| crystal | space group | system | functional | volume [Å³/atom] | experiment |
|---|---|---|---|---|---|
| ordered Ge₀.₅Si₀.₅C | P-6m2 | at a pressure of 4 GPa | rev-vdW-DF2 | 13.6 | - |
| ordered Hf₀.₅Ti₀.₅O₂ | Pnc2 | (001) biaxial strain, ε = +2.4% | PBEsol | 11.4 | - |
| LuOs3B2 | P6/mmm | +0.8% biaxial strain in the (10-10) plane | PBE | 13.3 | unstrained LuOs3B2 (P6/mmm): volume = 13.16 Å³/atom (diffraction) |
| Y₄P₂Te₃ | P-43m | - | PBE | 37.0 | - |
| YFe₃ | R-3m | (0001) biaxial strain, ε = -2.4% | PBE | 14.6 | - |
| V₂S₅ | I4/mmm | - | PBEsol | 28.3 | - |
| cubic LaH₂ | - | initially fluorite-type | PET-OMat-S (machine-learned potential) | 15.1 | volume = 15.17 Å³/atom (diffraction) |
| PbCdTe₂ | C2/m | (001) biaxial strain, ε = -1.5% | MACE-MPA-0 (machine-learned potential) | 31.4 | - |